Calculated properties

tetragonal GeBiGaTe4 (I-4m2, no. 119) | PET-OMAD-S (machine-learned potential) (remark: without LO-TO splitting) | highest Γ-point phonon frequency: 149 cm⁻¹
monoclinic GeSiP2 (Cm, no. 8), +1.5% (010) biaxial strain | PET-OMat-S (machine-learned potential) | strain energy E_s: 4.119 meV atom⁻¹ | mean in-plane stress σ_∥ (positive = tensile): 2.542 GPa
Ti3Nb2Al3 (P63/mcm) | PET-MAD-S 1.6 (machine-learned potential) | V/N: 17.4 Å³ per atom
orthorhombic Na2SiO3 (sodium metasilicate) (Cmc2_1, no. 36), +2.4% (010) biaxial strain | PBEsol | largest Si–ligand distance in the first coordination shell: 1.698 angstrom | lattice strain Δd/d_0 of the (010) planes: -1.968 %
ThTc2Si2 (I4/mmm) | PBEsol | V/N: 17.4 Å³ per atom
monoclinic yttrium scandium indium nitride YSc2InN4 (P2/m, no. 10), +1.2% (001) biaxial strain | PBEsol | electron band mass: 0.27 mₑ
orthorhombic lead titanium tin oxide Pb2TiSnO6 (Pmm2, no. 25), under uniaxial strain of +0.5% in the [100] direction | r2SCAN | V/N: 13.3 Å³ per atom
hexagonal hafnium molybdenum nitride HfMoN2 (P-6m2, no. 187) | PET-OMat-S (machine-learned potential) | Hill-averaged shear modulus G_H: 124.1 GPa | VRH Young's modulus: 325.3 GPa | elastic constant C11: 436.6 GPa | elastic constant C12: 184.6 GPa | elastic constant C13: 208.0 GPa | elastic constant C33: 507.8 GPa
Ca2ZrRuO6 (P4/mmm) | PBEsol | near-Fermi-level density of states (DOS, window half-width ≈ 0.2 eV): 0.351 states/eV per atom | spin polarization ratio near the Fermi energy: -8.60 % | largest single-site spin moment (m_max): 1.249 μB
anti-CdCl2-type cesium monoxide (R-3m, no. 166), -0.75% (0001) biaxial strain | HSE06@PBE | theoretical VBM–CBM gap: 2.33 eV; vs observed: Cs2O (R-3m): band gap = 2.0 eV (n-type)
PtFeCo3Ni3 (P4mm) | PET-OMat-S (machine-learned potential) | lowest ω_opt(Γ) (< 0 if imaginary): 116.5 cm⁻¹
hexagonal ScV2N2Br (P-6m2, no. 187) | AM05 | near-Fermi-level density of states (DOS, window half-width ≈ 0.2 eV): 0.692 states/eV per atom
tetragonal Li2PbSn intermetallic (P4/mmm, no. 123), under uniaxial strain of +3% in the [110] direction | r2SCAN (remark: doubtful: the k-mesh, or the interpolation on it, may be too coarse) | near-Fermi-level density of states (DOS, window half-width ≈ 0.2 eV): 0.366 states/eV per atom | Fermi-surface average of v_F: 10.57 10⁵ m/s
hexagonal cadmium bismuth bromide Cd2BiBr (P-6m2, no. 187) | PBE | volumetric mass density: 6.984 g/cm^3 | average nearest-neighbor distance: 3.094 angstrom | a: 4.310 angstrom | length of lattice vector c: 7.591 angstrom | average Cd-site bond length (7 nearest neighbors): 3.192 angstrom
monoclinic TaMoCo3Ni3 intermetallic (Pm, no. 6), -2.25% (001) biaxial strain | PBE (remark: doubtful) | near-Fermi-level density of states (DOS, window half-width ≈ 0.2 eV): 0.646 states/eV per atom
cubic CaSnO3 (calcium tin oxide) (Pm-3m, no. 221), in the CaTiO3 lattice | mBJ | electron band mass: 0.33 mₑ
tetragonal iridium cobalt nickel silicide IrCoNiSi6 (I4mm, no. 107) | PBE | volumetric mass density: 6.345 g/cm^3 | average nearest-neighbor distance: 2.353 angstrom | a: 3.866 angstrom | length of lattice vector c: 16.75 angstrom | average Ir-site bond length (8 nearest neighbors): 2.464 angstrom
monoclinic GeSi2O6 (C2, no. 5), +3.6% (010) biaxial strain | PBE | strain energy E_s: 10.40 meV atom⁻¹ | mean in-plane stress σ_∥ (positive = tensile): 3.494 GPa
rhombohedral cadmium mercury selenide CdHgSe2 (R3m, no. 160) | Stillinger-Weber (force field) | Hill-averaged shear modulus G_H: 24.60 GPa | VRH Young's modulus: 63.85 GPa | elastic constant C11: 88.25 GPa | elastic constant C12: 36.15 GPa | elastic constant C13: 33.38 GPa | elastic constant C33: 91.10 GPa
tetragonal hafnium titanium oxide Hf2TiO6 (I4/mmm, no. 139), at 8 GPa | PBEsol | volumetric strain: -2.770 %
tetragonal calcium titanium manganese oxide Ca2TiMnO6 (P4/mmm, no. 123) | PBEsol (remark: not the ground state) | formation energy from the elements: -2.78 eV per atom
wurtzite aluminum antimonide (P6_3mc, no. 186), +0.5% (11-20) biaxial strain | GW (G0W0@PBEsol) | theoretical VBM–CBM gap: 1.48 eV; vs observed: unstrained AlSb (phase not stated): band gap = 1.6 eV (indirect, conduction minimum at X)
MgZnSe2 (P63mc), +3.6% biaxial strain in the (0001) plane | PBE (remark: without LO-TO splitting) | highest Γ-point phonon frequency: 298 cm⁻¹
hexagonal InAs (indium(III) arsenide) (P6_3mc, no. 186), in the InP lattice | PBE0 | theoretical direct band gap: 1.867 eV; vs observed: InAs (wurtzite, P63mc): band gap = 0.48 eV (nanostructure, 10 K, polarized photocurrent spectroscopy)
15R-SiC (R3m), +0.5% biaxial strain in the (0001) plane | r2SCAN | lattice strain Δd/d_0 of the (0001) planes: -0.086 %
Sn2CdS3 (P-3m1), on the lattice of Sn2GeS3 | mBJ | theoretical VBM–CBM gap: 0.68 eV
hexagonal Ba3BPO3 (P6_3/mmc, no. 194), -1% (0001) biaxial strain | r2SCAN (remark: without LO-TO splitting) | highest Γ-point phonon frequency: 1215 cm⁻¹
orthorhombic gadolinium zinc germanide Gd3Zn4Ge4 (Immm, no. 71) | PBE+U | formation energy from the elements: -0.47 eV per atom
rhombohedral AgIn2 intermetallic (R3m, no. 160) | rVV10 | near-Fermi-level density of states (DOS, window half-width ≈ 0.2 eV): 0.427 states/eV per atom
monoclinic Mo2Re2ZnAl intermetallic (Cm, no. 8) | revPBE | near-Fermi-level density of states (DOS, window half-width ≈ 0.2 eV): 0.555 states/eV per atom
ScGeBiS4, free-standing 2D crystal | LDA | directionally averaged hole effective mass (harmonic mean): 0.466 mₑ
tetragonal lithium barium strontium hydride Li2BaSrH6 (P4/mmm, no. 123) | PET-MAD-S 1.6 (machine-learned potential) | bulk elastic modulus: 37 GPa